{"formula": "alpha-PbO2-type SnO2", "case": "(001) surface plane, 13.1 Å thick layer", "xc": "DFT-r2SCAN", "electron affinity [eV]": 6.46, "experiment": "SnO2 (P42/mnm): electron affinity = 5 eV"}
{"formula": "tetragonal ZrO2", "case": "(100) surface plane, 5.4 Å thick layer", "xc": "DFT-PBEsol", "ionization energy [eV]": 4.76}
{"formula": "Fe6PtPd", "sg": "P4/mmm", "xc": "DFT-r2SCAN", "density of states within about 0.4 eV of the Fermi level [states/eV per atom]": 0.875, "spin polarisation near the Fermi level [%]": -72.52, "largest spin moment on one atom [μB]": 3.047}
{"formula": "SnPbSSe", "case": "two-dimensional structure", "xc": "WC", "electron affinity [eV]": 3.16}
{"formula": "Ga2AlAsN2", "sg": "Pm", "xc": "revPBE+D3(BJ)", "remark": "doubtful: it includes the strain energy of another functional's geometry", "energy of mixing from Ga2AlN3 and Ga2AlAs3 in the Pm structure [meV/atom]": 316.1}
{"formula": "RuFe2Pd", "sg": "P4/mmm", "case": "(110) surface plane, 4.2 Å thick layer", "xc": "DFT-PBEsol", "remark": "not the ground state", "net magnetic moment [μB/atom]": 1.82}
{"formula": "NbSnS4", "sg": "P2/m", "case": "two-dimensional structure, 2-layer stack", "xc": "optB88-vdW", "density of states within about 0.2 eV of the Fermi level [states/eV per atom]": 0.412}
{"formula": "MgSbSe3", "sg": "R-3", "case": "two-dimensional structure, 3-layer stack", "xc": "PBE+D3(BJ)", "ionization energy [eV]": 5.89}
{"formula": "ordered Rb0.5K0.5Cl", "sg": "R-3m", "case": "(11-20) surface plane, 6.8 Å thick layer", "xc": "PBE0@PBE", "electron affinity [eV]": 0.93}
{"formula": "ordered Ge0.875Si0.125", "sg": "R3m", "case": "neutral Ge-site vacancy (site 4 of 7), cell size N_atoms = 32", "xc": "DFT-r2SCAN", "mean outward shift of the defect site's first shell of neighbours [Å]": -0.167, "largest shift of a host atom [Å]": 0.364}
{"formula": "rock-salt NaBr", "xc": "DFT-PBEsol", "shear modulus (Hill average) [GPa]": 12.50, "Young's modulus (Hill average) [GPa]": 31.57, "elastic constant C11 [GPa]": 47.12, "elastic constant C12 [GPa]": 9.76, "elastic constant C44 [GPa]": 9.50, "Poisson's ratio (Hill average)": 0.263, "experiment": "shear modulus = 11.6 GPa, Young's modulus = 28 GPa (cubic, polycrystal, 293 K), C11 = 39.7 GPa (cubic, single crystal, 300 K), C12 = 9.7 GPa (rock-salt, single crystal, 293 K), C44 = 9.7 GPa (rock-salt, single crystal, 293 K), Poisson's ratio = 0.264 (rock salt, 295 K, Hill average of single-crystal constants, ultrasonic pulse)"}
{"formula": "PdNi", "sg": "C2/m", "case": "neutral Pd antisite on the Ni site (next to 7 Ni and 5 Pd), 24-atom host supercell, Ni-rich regime", "xc": "MACE-MPA-0 (machine-learned potential)", "formation energy [eV]": 0.00}